## Ba2CaTeO6 in Fm-3m
HSE06 results
computed least direct gap: 5.22 eV

## Ga4SnS7 in Pc
r2SCAN results
electronic permittivity by r2SCAN: 5.55

## Al$_3$SiCN$_3$ in P3m1
r2SCAN results
formation energy: -1.28 eV/atom

## Cu2Sb-type MnAlGe in P4/nmm
r2SCAN results
density: 5.77 g/cm³
energy above competing phases: 19 meV/atom
cohesive energy: 3.76 eV/atom
states at Fermi level: 0.31 per eV per atom
experimental value: density = 5.65 g/cm³ (tetragonal)

## AlGeSe$_3$ in P-31m, (0001)-oriented surface
the study of adsorption in HSE06 (starting from r²SCAN+rVV10's structures) results
adsorption energy of CO by HSE06: -0.01 eV

## TiNi$_4$Ga$_3$ in Im-3m
r2SCAN results
bulk modulus: 177 GPa

## Sm2Mo2C3 in P21/c
r2SCAN results
formation energy: -0.35 eV/atom

## Gd2HgO4 in C2/m, (010) surface, atoms: as cut
r²SCAN+rVV10 results
semilocal ionisation energy: 4.92 eV
semilocal electron affinity: 2.24 eV

## LaSnBi in P4/nmm
r2SCAN results
volume: 31.9 Å³/atom

## La3Zn3Si2 in Cmcm
r2SCAN results
computed band gap: 0.00 eV

## ThFeAsN in P4/nmm
BEEF-vdW results
formation energy: -1.06 eV/atom

## Sc$_3$NiSn$_2$ in Pnma
r2SCAN results
remark: the magnetic order is undecided
largest atomic moment: 0.17 μB
magnetisation: 0.06 T
size of the spin polarisation at Fermi level: 5 %
lead of parallel spins over the best other order: 1 meV per magnetic atom

## Y$_3$RuGe$_3$ in C2/m, (0 0 1)-oriented surface
r2SCAN results
surface energy: 1.17 J/m2

## Pd6CuZn2 in P42/mnm
r2SCAN results
volume: 14.1 Å³/atom

## Cu$_2$CdGeTe$_4$ in Pmn2$_1$
r²SCAN+rVV10 results
density: 6.06 g/cm³
energy above competing phases: 20 meV/atom
cohesive energy: 3.15 eV/atom
experimental value: Cu2CdGeTe4 (tetragonal, I-42m): density = 6.05 g/cm³

## LiAlGeSe$_4$ in I-4
r2SCAN results
electronic permittivity by r2SCAN: 5.81

## TiNi$_6$Zn$_5$ in P2/m
r2SCAN results
density: 8.52 g/cm³
energy above competing phases: 10 meV/atom
cohesive energy: 3.63 eV/atom
states at Fermi level: 0.37 per eV per atom

## α-PdSn$_2$
r2SCAN results
formation energy: -0.33 eV/atom
experimental value: formation enthalpy = -150 kJ/mol (at 300 K, by direct drop calorimetry)

## TiTaNi$_6$ in P-6m2
r2SCAN results
computed band gap: 0.00 eV

## Sr$_{15}$Ni$_{16}$ZrO$_{48}$ in P1
r²SCAN+U results
volume: 12.0 Å³/atom

## ZrTi2N in P63/mmc, (0001) surface, slab: large
r2SCAN results
adsorption energy of F by r2SCAN: -3.008 eV

## clinopyroxene MgGeO$_3$ in C2/c
r2SCAN results
formation energy: -2.35 eV/atom
experimental value: MgGeO3 (phase not stated): formation enthalpy = -1208.3 kJ/mol (298 K)

## ordered CdSnSb$_{0.5}$As$_{1.5}$ in C2, silicon replacing antimony (SiSb)
a hydrogen-like model (on r²SCAN+rVV10's band mass) results
remark: a hydrogen-like estimate
defect's acceptor level, above the valence-band top: 0.10 eV
defect's deepest level, from the nearer band edge: 0.09 eV

## La4BrCl3 in I4/mmm
r²SCAN+rVV10 results
volume: 25.4 Å³/atom

## Rb$_{24}$La$_7$YSb$_{16}$O$_{48}$ in P-3m1
r2SCAN results
net magnetic moment: 0.00 μB/atom

## B2 NiZn
r2SCAN results
volume: 11.6 Å³/atom
experimental value: volume = 12.30 Å³/atom (diffraction)

## ordered Mg$_{0.25}$Cd$_{0.25}$Zn$_{0.5}$S in I-42m
HSE06 results
computed least direct gap: 3.26 eV
computed band gap with spin-orbit coupling: 3.23 eV

## NdSb$_3$Se$_6$ in P2$_1$/m, antisite selenium on the antimony sublattice (SeSb)
the study of a defect in HSE06 (with r²SCAN+rVV10's lattice and size correction) results
remark: 4f levels left out
defect's donor level by HSE06, below the conduction-band bottom: 0.92 eV
defect's acceptor level by HSE06, above the valence-band top: 0.22 eV
defect's deepest level by HSE06, from the nearer band edge: 0.22 eV

## HfGa in Pnma
r2SCAN results
net magnetic moment: 0.00 μB/atom

## Mg$_2$C in Fm-3m, silicon replacing magnesium (SiMg)
a hydrogen-like model (on r²SCAN's band mass) results
remark: a hydrogen-like estimate
defect's donor level by DD-RSH-CAM, below the conduction-band bottom: 0.02 eV
defect's deepest level by DD-RSH-CAM, from the nearer band edge: 0.07 eV

## Ba$_4$InTaO$_8$ in Cmmm
HSE06 results
computed band gap: 4.87 eV

## K2CuVSe4 in Fddd
r2SCAN results
formation energy: -1.06 eV/atom